Formula & Space group & System & Functional & Result & lab value \\
\hline
C₇H₅N₃O₆ & P1̄, No. 2 & - & M06-2X & theoretical smallest direct gap 6.751 eV & - \\
C₂₉H₂₃OP & Cc, No. 9 & at 0.5 GPa & r2SCAN+D3(BJ) & theoretical smallest direct gap 3.751 eV & - \\
Cd₂Ge₃O₈ & C2/m, No. 12 & +2.4% uniaxial strain along [100] & DFT (r2SCAN) & theoretical smallest direct gap 2.360 eV & - \\
α-B₆O & - & - & DFT-LDA & theoretical smallest direct gap 1.923 eV & - \\
Y2C3N6 & R-3c & +3.6% biaxial strain in the (0001) plane & hybrid DFT (HSE06) & theoretical smallest direct gap 5.282 eV; energy relative to the unstrained cell 11.91 meV/atom; mean in-plane stress, positive in tension 3.365 GPa & - \\
Ba₄PbO₅ & I4/m, No. 87 & - & B3LYP+SOC & theoretical smallest direct gap 3.337 eV & - \\
beta-cristobalite SiO₂ & I4̄2d, No. 122 & +2.4% biaxial strain in the (100) plane, other dimensions held & hybrid DFT (HSE06) & theoretical smallest direct gap 7.310 eV; energy relative to the unstrained cell 5.582 meV/atom; mean in-plane stress, positive in tension 2.753 GPa & unstrained SiO2 (P42/mnm): optical gap 8.75 eV (single crystal, 290 K, optical absorption threshold) \\
Sn2PtS6 & - & sheet & MS0 & theoretical smallest direct gap 2.437 eV & - \\
Ag₂BiSbO₄ & C2, No. 5 & - & evGW0@PBEsol & theoretical smallest direct gap 2.073 eV & - \\
2H-MoS2 & P63/mmc & at 2 GPa & non-SCC DFTB+LJ (tight binding) & theoretical smallest direct gap 2.129 eV & - \\
In₅AlSb₆ & Pm, No. 6 & - & hybrid DFT (HSE06) & theoretical smallest direct gap 0.571 eV & - \\
ordered Zr₀.₂₅Ti₀.₇₅O₂ & Pm, No. 6 & +2.4% uniaxial strain along [010], other dimensions held & r2SCAN+rVV10 & theoretical smallest direct gap 2.934 eV & - \\
ScBr₂I & C2/m, No. 12 & -2.4% biaxial strain in the (001) plane & RS-DDH & theoretical smallest direct gap 4.313 eV & - \\
MgCu₂GeSe₄ & I4̄2m, No. 121 & - & PBEsol0 & theoretical smallest direct gap 1.764 eV & - \\
Bi2CuAgO4 & P-6m2 & - & hybrid DFT (HSE06) & theoretical smallest direct gap 2.844 eV & - \\
Na2NbVS4 & P-6m2 & - & hybrid DFT (HSE06) & theoretical smallest direct gap 0.512 eV & - \\
InAlO₃ & R3c, No. 161 & -3% biaxial strain in the (10-10) plane, other dimensions held & hybrid DFT (HSE06) & theoretical smallest direct gap 4.339 eV & - \\
ordered Ga₀.₈Al₀.₂As₀.₆Sb₀.₄ & Imm2, No. 44 & - & r2SCAN0 & theoretical smallest direct gap 1.759 eV & - \\
ScZn₃AlO₆ & R3m, No. 160 & at 4.5 GPa & mTASK & theoretical smallest direct gap 3.705 eV & - \\
TiPt₂S₅Se & Cm, No. 8 & -0.75% uniaxial strain along [100] & HSE06+D3(BJ) & theoretical smallest direct gap 1.342 eV & - \\
RbAuI₄O₁₂ & C2, No. 5 & - & hybrid DFT (HSE06) & theoretical smallest direct gap 3.747 eV & band gap 2.5 eV \\
C₁₀H₆Te₂ & P1̄, No. 2 & -3.6% biaxial strain in the (001) plane & M06-HF & theoretical smallest direct gap 7.877 eV & - \\
Hg3MgS2Se2 & Cmm2 & - & TM & theoretical smallest direct gap 0.307 eV & - \\
tetragonal CaTiO₃ & I4/mcm, No. 140 & -1.5% uniaxial strain along [110] & GW (G₀W₀@HSE06) & theoretical smallest direct gap 4.441 eV & unstrained CaTiO3 (orthorhombic perovskite, Pnma): smallest direct gap 3.5 eV (Gamma-Gamma, approximate) \\
C₁₆H₁₂Se₂ & P2₁/c, No. 14 & - & r2SCAN+rVV10 & theoretical smallest direct gap 1.727 eV & - \\
cubic Hf3N4 & I-43d & +1.5% biaxial strain in the (110) plane & DFT (PBEsol) & theoretical smallest direct gap 0.913 eV & unstrained Hf3N4 (I-43d): band gap 1.8 eV (at an unstated temperature, by x-ray absorption and emission) \\
C6H8S4 & P1 & at 4 GPa & HSE06+D3(BJ) & theoretical smallest direct gap 3.036 eV & - \\
C₂₀H₁₂F₂N₄O₄ & C2/c, No. 15 & +1.5% biaxial strain in the (100) plane & HSE06+D3(BJ) & theoretical smallest direct gap 2.525 eV & - \\
Cd3Zn3Se5Te & P3m1 & - & LDA+U & theoretical smallest direct gap 0.508 eV & - \\
CHP₅O₃ & Cc, No. 9 & - & r2SCAN+D3(BJ) & theoretical smallest direct gap 1.073 eV & - \\
GeIBr & C2/m, No. 12 & - & DD-PBE0 & theoretical smallest direct gap 2.836 eV & - \\
tetragonal SrMoO₄ & - & - & HISS & theoretical smallest direct gap 5.954 eV; hole mass (harmonic mean over directions) 2.320 m_e & - \\